PBEsol predicts that SrNiSi in P4/nmm has a density of states within about 0.2 eV of the Fermi level of 0.623 states/eV per atom, a shear modulus (Hill average) of 23.44 GPa, a Young's modulus (Hill average) of 56.02 GPa, an elastic constant C11 of 103.5 GPa, an elastic constant C12 of 3.46 GPa and an elastic constant C13 of 18.34 GPa.
r2SCAN predicts that tetragonal MoPt in P4/mmm, #123 has a density of states within about 0.2 eV of the Fermi level of 0.836 states/eV per atom and a mean Fermi velocity of 4.651 10⁵ m/s.
LDA predicts that orthorhombic LaYGaAl in Amm2, #38 has a density of states within about 0.2 eV of the Fermi level of 0.887 states/eV per atom and a mean Fermi velocity of 2.350 10⁵ m/s.
MGGAC gives tetragonal ScZr2MgN in P4/mmm, #123 ((001) in-plane biaxial strain of +2.4%, no out-of-plane cell relaxation) a density of states within about 0.2 eV of the Fermi level of 0.471 states/eV per atom.
MS-PBEl gives tetragonal SrCdO2 in P4/mmm, #123 (same cell size and shape as SrCuO2) a density of states within about 0.2 eV of the Fermi level of 0.149 states/eV per atom.
rev-vdW-DF2 gives tetragonal Pt2Sn in I4/mmm, #139 a density of states within about 0.2 eV of the Fermi level of 0.359 states/eV per atom and a mean Fermi velocity of 10.27 10⁵ m/s.
LDA predicts that tetragonal MoNi6Zn in P4/mmm, #123 (remark: doubtful: the average over energy may be far from the value at the Fermi level itself, and can even change the other way) has a density of states within about 0.2 eV of the Fermi level of 0.423 states/eV per atom.
mBEEF predicts that ZrPdNiGe in F-43m has a density of states within about 0.2 eV of the Fermi level of 0.461 states/eV per atom and a mean Fermi velocity of 4.535 10⁵ m/s.
HSE12s gives RuIrNiAl3 in P3m1 a density of states within about 0.2 eV of the Fermi level of 0.334 states/eV per atom.
PBEsol predicts that hexagonal NbTiCN in P-6m2, #187 (same cell size and shape as NbMoCN) has a density of states within about 0.2 eV of the Fermi level of 0.408 states/eV per atom.
HLE17 gives rhombohedral CuSiAsSe in R3m, #160 (same cell size and shape as CuSiAsS) a density of states within about 0.2 eV of the Fermi level of 0.023 states/eV per atom.
LDA predicts that Zr2AlC in P63/mmc (on the lattice of Ta2AlC) has a density of states within about 0.2 eV of the Fermi level of 0.733 states/eV per atom.
BLYP gives hexagonal TiTaInC in P-6m2, #187 (same cell size and shape as TiVInC) a density of states within about 0.2 eV of the Fermi level of 0.401 states/eV per atom.
PBEsol gives In in I4/mmm a density of states within about 0.2 eV of the Fermi level of 0.410 states/eV per atom, a mean Fermi velocity of 16.08 10⁵ m/s, a Drude plasma energy (mean over directions) of 10.52 eV, a Drude plasma energy (in the basal plane) of 10.50 eV, a Drude plasma energy (along c) of 10.54 eV and a resistivity times mean free path, ρλ (mean over directions) of 7.308 10⁻¹⁶ Ω m². Experimentally, it has a plasma energy of 10.9 eV (unrestricted Drude plus two-Lorentz fit).
r2SCAN gives trigonal Ga3NPSb in P3m1, #156 ([0001], [11-20] shear strain component = +2.25%) a density of states within about 0.2 eV of the Fermi level of 0.146 states/eV per atom, an energy relative to the unstrained cell of 1.121 meV/atom and a shear stress of 0.810 GPa.
AM05 predicts that hexagonal ScC2 in P6/mmm, #191 (same cell size and shape as ScB2) has a density of states within about 0.2 eV of the Fermi level of 0.520 states/eV per atom and a mean Fermi velocity of 5.764 10⁵ m/s.